Computed values

Tb3Cu4Si4 (Immm, #71) by r2SCAN → superconducting transition temperature for μ* = 0.10 without 4f moments 0.00 K, superconducting transition temperature for μ* = 0.16 without 4f moments 0.00 K
CrWF6 (R-3, #148) by r2SCAN+U → square root of the per-axis mean-square displacement (MSD) of Cr at 0 K 0.038 angstrom, square root of the per-axis mean-square displacement (MSD) of W at 0 K 0.030 angstrom, square root of the per-axis mean-square displacement (MSD) of F at 0 K 0.062 angstrom
Sc2In4O9 (P-3c1, #165) by r2SCAN → dNN(Sc–O) 2.07 angstrom, dNN(In–O) 2.13 angstrom
double perovskite La2ZnPtO6 by r2SCAN → cV(298 K) 0.321 J/(g K)
CdInPS (R3m, #160), electrons as charge carriers by HSE06 + spin-orbit coupling → 300 K Seebeck coefficient when doped to 1e+18 carriers per cubic centimeter -229 μV K⁻¹, 300 K Seebeck coefficient when doped to 1e+19 carriers per cubic centimeter -80 μV K⁻¹, 300 K Seebeck coefficient when doped to 1e+20 carriers per cubic centimeter -22 μV K⁻¹
CrAu4 (I4/m) by PBEsol → a-axis resistivity at 300 K 10 μΩ·cm, resistivity ρc at T = 300 K 5.6 μΩ·cm
MgV2O6 (C2/m), at 300 K by r2SCAN → median speed of heat-carrying phonons along the lowest-κ direction 2.1 km/s, median relaxation time τ of the heat carriers in the most thermally resistive direction 1.9 ps
Zn2(PO4)(OH) (P-1, #2) by r2SCAN → conduction band edge slope dE_c/dT at 300 K with fixed lattice parameters -0.39 meV/K, conduction band edge shift due to zero-point motion in a fixed cell -208 meV, conduction band edge shift at 300 K (fixed lattice) -277 meV
Ba2Fe2OSe2F2 (I4/mmm, #139) by r2SCAN → cell volume per atom 19.1 A^3/atom; vs experiment: volume = 19.08 Å³/atom (293 K, diffraction)
Ca3Al2N4 (Pnna, #52) by r2SCAN → square root of the per-axis mean-square displacement (MSD) of Ca at 298 K 0.088 angstrom, square root of the per-axis mean-square displacement (MSD) of Al at 298 K 0.067 angstrom, square root of the per-axis mean-square displacement (MSD) of N at 298 K 0.082 angstrom
Ag2CdSiSe2S2 (C2, #5), at T = 300 K by r2SCAN → lattice contribution to the thermal conductivity parallel to a 0.41 W m-1 K-1, lattice contribution to the b-axis thermal conductivity 0.45 W m-1 K-1, lattice thermal conductivity along the c axis 0.51 W m-1 K-1
PtSnF6 (C2/m, #12) by r2SCAN+rVV10 → square root of the per-axis mean-square displacement (MSD) of Pt at 0 K 0.034 angstrom, square root of the per-axis mean-square displacement (MSD) of Sn at 0 K 0.037 angstrom, square root of the per-axis mean-square displacement (MSD) of F at 0 K 0.068 angstrom